| Crystal | Symmetry | Case | Functional | Remark | Result | measured |
|---|---|---|---|---|---|---|
| Ag2TeS | Cmc21 | (100) surface, 6.7 Å film | DFT (r2SCAN) | - | avg. NN distance rNN 2.492 Å; film thickness (nucleus to nucleus) 5.348 Å; shortest interatomic contact 2.427 Å | - |
| PuOF | P4/nmm | (100) surface, 9.8 Å film | DFT (PBEsol) | - | avg. NN distance rNN 2.306 Å; film thickness (nucleus to nucleus) 7.720 Å; shortest interatomic contact 2.192 Å | - |
| η-Fe5Si3 | - | Cu-for-Fe substitution (8-fold site), 1 in 20 | DFT (r2SCAN) | - | unit cell dimension a 6.709 Å; c-axis lattice parameter 4.675 Å; avg. dopant–NN distance (8 neighbors) 2.400 Å; ΔV/V (per-atom volumes) 0.176 % | - |
| NiAs-type ScTe | - | Mg-for-Sc substitution, 25% Mg | DFT (PBEsol) | - | mean density of states in a window of roughly ±0.4 eV centred on EF 0.672 states/eV per atom | - |
| C4HfMoTa2 | I-4m2 | - | r²SCAN+SOC | - | mean density of states in a window of roughly ±0.4 eV centred on EF 0.371 states/eV per atom | - |
| SrPd2ZnAl | I-4m2 | (100) surface, 4.2 Å film | DFT (PBEsol) | - | mean density of states in a window of roughly ±0.2 eV centred on EF 0.331 states/eV per atom | - |
| ordered K0.5Rb2.5AuBr2 | C2/m | - | DFT (PBEsol) | - | average high-frequency dielectric constant 2.971; polarization-averaged long-wavelength refractive index 1.724 | - |
| Hf2Ge | I4/mcm | Al substituting for Ge, 1 in 8 | rev-vdW-DF2 | doubtful: it includes the strain energy of another functional's geometry | substitutional energy 0.89 eV | - |
| In4ScY3 | P4/mmm | (110) face, 5.1 Å film | DFT (r2SCAN) | - | work function φ 3.55 eV | - |
| famatinite-type In0.25Ga0.75P | - | - | DD-RSH-CAM | - | theoretical largest Eg near the Fermi energy 2.204 eV; theoretical ε(lowest unoccupied) − ε(highest occupied) 2.204 eV | - |
| Na3NbSe4 | I-43m | (001) face, 18.4 Å film | AM05 | doubtful: it includes the strain energy of another functional's geometry | surface formation energy 0.19 J/m^2 | - |
| Ir9NiTi2 | P4/mmm | neutral Ni vacancy, 48-atom cell, from the pure elements | optB88-vdW | doubtful: it includes the strain energy of another functional's geometry | defect formation enthalpy ΔHf 1.71 eV | - |
| HfN4NbZr2 | R3m | (11-20) face, 7.9 Å film | DFT (PBEsol) | - | work function φ 3.31 eV | - |
| C2Cr4PZn | P-6m2 | (11-20) face, 5.7 Å film | DFT (PBEsol) | - | surface formation energy 2.53 J/m^2 | - |
| C2N5Nb6W | P1 | neutral N vacancy (site 5 of 5), 28-atom cell | DFT (PBEsol) | - | mean density of states in a window of roughly ±0.4 eV centred on EF 0.304 states/eV per atom | - |
| AgMg3Rh | C2/c | Cd-for-Mg substitution (next to 2 Ag, 9 Mg and 3 Rh), 1 in 18 | DFT (PBEsol) | - | substitutional energy 0.12 eV | - |
| AgPt5Si | P4/mmm | - | DFT (PBEsol) | - | mean density of states in a window of roughly ±0.4 eV centred on EF 0.727 states/eV per atom | - |
| In2GaAlTe4 | I-42m | Pb substituting for In, 1 in 8 | SevenNet-l3i5 (machine-learned potential) | doubtful: the cell's symmetry or starting geometry may have kept it from a lower structure | substitutional energy 0.07 eV | - |
| Se3Y2 | C2/c | (010) face, 12.0 Å film | GW (G0W0 from PBE) | - | theoretical smallest direct gap 3.286 eV | - |
| B1 InN | - | Co-for-In substitution, 1 in 16 | DFT (r2SCAN) | - | unit cell dimension a 4.627 Å; avg. dopant–NN distance (6 neighbors) 2.179 Å; ΔV/V (per-atom volumes) -2.216 % | - |
| Sn4Ge4SeSTe6 | P-1 | - | SevenNet-0 (machine-learned potential) | - | formation energy from the elements -0.23 eV per atom | - |
| ordered Ga0.75Al0.25P0.375As0.625 | Pm | - | hybrid DFT (HSE06) | - | theoretical largest Eg near the Fermi energy 1.923 eV; theoretical ε(lowest unoccupied) − ε(highest occupied) 1.923 eV | - |
| Mg9Pd3Sr | P-1 | neutral Pd vacancy (next to 10 Mg), 26-atom cell, from the pure elements | PET-OMat-S (machine-learned potential) | - | defect formation enthalpy ΔHf 2.20 eV | - |
| tetragonal YNbO4 | I41/a | Re substituting for Nb, 1 in 8 | hybrid DFT (HSE06) | doubtful | theoretical largest Eg near the Fermi energy 2.506 eV | undoped YNbO4 (monoclinic fergusonite, C2/c): band gap 4.56 eV (powder, 300 K, diffuse reflectance) |